Computed values

crystal & symmetry & functional & remark & result & measured \\
\hline
fluorite-type CoSi2 & - & DFT-PBEsol & - & electronic DOS in a window of about ±0.2 eV centered on the Fermi energy 0.339 states/eV per atom; mean Fermi velocity ⟨v_F⟩ 7.517 10⁵ m/s; Drude plasma energy ħω_p averaged over directions 6.447 eV; ρ_0λ averaged over transport directions 9.221 10⁻¹⁶ Ω m² & plasma energy 5.8 eV (optical) \\
rock-salt PbSe & Fm-3m & DFT (r2SCAN) & - & G_Hill 29.78 GPa; aggregate Young's modulus Y (VRH) 75.34 GPa; second-order elastic constant C11 131.1 GPa; second-order elastic constant C12 14.54 GPa; second-order elastic constant C44 18.33 GPa; Poisson's ratio (Voigt–Reuss–Hill average) 0.265 & shear modulus 25.3 GPa (rock salt, ultrasonic sound velocity), Young's modulus 65.2 GPa (rock salt, ultrasonic sound velocity), C11 123.7 GPa (300 K), C12 19.3 GPa (300 K), C44 15.9 GPa (300 K), Poisson's ratio 0.27 (polycrystal, PECS sintered) \\
WTaGe2Si2 & P4mm & DFT (r2SCAN) & without LO-TO splitting & highest Γ-point phonon frequency 360 cm⁻¹ & - \\
rhombohedral NaPCO & R3m & DFT (LDA) & - & calculated direct band gap 2.833 eV & - \\